B8 BaO, +2% biaxial strain in the (10-10) plane, other dimensions held | r2SCAN | lowest ω_opt(Γ) (< 0 if imaginary) 71.55 cm^-1
wurtzite AsB [P63mc] | r2SCAN | cell volume per atom 13.7 Å3/atom; vs expt.: AsB (F-43m): volume 13.63 Å³/atom (diffraction)
Li3Se2TaTe2 [Cmm2], +1.5% uniaxial strain along [010] | PBEsol | lowest ω_opt(Γ) (< 0 if imaginary) 34.23 cm^-1 | mean electronic dielectric constant ε∞ 4.008 | orientationally averaged refractive index in the long-wavelength limit 2.002
CdPb4STe4 [R-3m] | LDA (remark: without LO-TO splitting) | highest Γ-point phonon frequency 189 cm^-1
Sr2Ir2GaSi [P4mm] | WC | DOS near EF (about ±0.2 eV) 0.515 states/eV per atom
ordered In0.5Al0.5P [I-42d] | HSE06 | calculated energy gap 2.35 eV; vs expt.: In0.5Al0.5P (alloy, F-43m): smallest direct gap 2.69 eV (film, 5 K)
Li5AuCu4 [Cmmm] | r2SCAN | lowest ω_opt(Γ) (< 0 if imaginary) 53.71 cm^-1
C3Si2W [Imm2], +1.5% uniaxial strain along [001], other dimensions held | rSCAN | DOS near EF (about ±0.2 eV) 0.372 states/eV per atom
Co2Ge2Y [I4/mmm] | r2SCAN | density ρ 7.533 g cm⁻³ | mean nearest-neighbor separation 2.463 Å | unit-cell parameter a 3.924 Å | lattice constant c 10.08 Å | ⟨dNN⟩ (Co site, 4-fold coordination) 2.313 Å; vs expt.: a = 3.97, c = 10.06 Å (ThCr2Si2-type tetragonal, 300 K, powder x-ray diffraction)
Ag2In [Cmcm], +1.5% biaxial strain in the (001) plane, other dimensions held | r2SCAN | DOS near EF (about ±0.2 eV) 0.264 states/eV per atom | elastic strain energy 4.435 meV atom⁻¹ | average in-plane stress (tensile positive) 2.378 GPa
CuTiW [P4/nmm] | BEEF-vdW | DOS near EF (about ±0.2 eV) 0.538 states/eV per atom
AgCuFr2Te4Ti [C222] | r²SCAN+D3(BJ) | cell volume per atom 34.6 Å3/atom
O8SeTe3 [C2], at 8 GPa | PET-MAD-S 1.6 (machine-learned potential) | cell volume per atom 12.8 Å3/atom; vs expt.: O8SeTe3 (P-1) at ambient pressure: volume 14.64 Å³/atom (diffraction)
η-AuSn4 [Ccce], +1.6% biaxial strain in the (010) plane, other dimensions held | r²SCAN-L | DOS near EF (about ±0.2 eV) 0.463 states/eV per atom
Br2ClRb3 [Immm] | PBEsol | cell volume per atom 38.4 Å3/atom
AuIrMoV [Pmmm] | WC | cell volume per atom 14.6 Å3/atom
pyrite-type PtSb2 [Pa-3], -0.75% biaxial strain in the (001) plane | HSE06 | elastic strain energy 2.330 meV atom⁻¹ | average in-plane stress (tensile positive) -2.254 GPa
MgPd3Co2 [P-3m1] | r2SCAN (remark: without LO-TO splitting) | highest Γ-point phonon frequency 309 cm^-1
wolframite-type MgO4W, +1.6% biaxial strain in the (001) plane, other dimensions held | PBEsol | static dielectric constant 14.7; vs expt.: unstrained MgO4W (P2/c): static permittivity 18 (298 K, eps22 component, 5-500 kHz)
Ag2CdSSnTe3 [Cm], -3% uniaxial strain along [010] | r²SCAN+rVV10 | calculated lowest direct band-gap energy E_dir 0.262 eV
Al4MoPt2Ti [Pmmm] | PET-OMAD-S (machine-learned potential) | lowest ω_opt(Γ) (< 0 if imaginary) 87.43 cm^-1
NbNiSn [F-43m] | PBEsol | lowest ω_opt(Γ) (< 0 if imaginary) 194.1 cm^-1 | dimensionless electron–phonon coupling λel-ph 0.692 | electron mean free path at 300 K 1.717 nm
Al4Ga2PdY [P4/mmm] | LDA | cell volume per atom 17.5 Å3/atom
AuNi3 [Pm-3m], on the lattice of AuCu3 | SCAN | net spin moment 0.57 Bohr magnetons per atom; vs expt.: unstrained Ni0.75Au0.25 (alloy, Fm-3m): saturation moment per atom 0.32 μB (quenched solid solution, from saturation magnetisation extrapolated to 0 K)